DFT results

[DFT-PBE] Au10SbAs [R32] (remark: doubtful: it includes the strain energy of another functional's geometry): formation enthalpy = 0.08 eV per atom
[SevenNet-0 (machine-learned potential)] Zr3TiS8, sheet: formation enthalpy = -1.43 eV per atom
[r²SCAN+D3(BJ)] InGa2N3 [Cmc21]: formation enthalpy = -0.50 eV per atom
[DFT-PBE] hexagonal CsCdBr3 [P63/mmc] (remark: doubtful: it includes the strain energy of another functional's geometry): formation enthalpy = -1.37 eV per atom [expt.: formation enthalpy -743 kJ/mol, or -1.54 eV/atom (powder, 298.1 K, solution calorimetry)]
[DFT (LDA)] orthorhombic Zr2Pt2Si3Ge [Pmm2]: formation enthalpy = -0.72 eV per atom
[MACE-MPA-0+D3(BJ) (machine-learned potential)] trigonal Ga3Al3As3SbP2 [P31m]: formation enthalpy = -0.37 eV per atom
[PBE+D3(BJ)] rhombohedral MnBi2Se2Te2 [R3m]: formation enthalpy = -0.30 eV per atom
[SevenNet-l3i5 (machine-learned potential)] hexagonal CdS [P63/mmc]: formation enthalpy = -0.48 eV per atom [expt.: CdS (P63mc): formation enthalpy -34.6 kcal/mol (291 K)]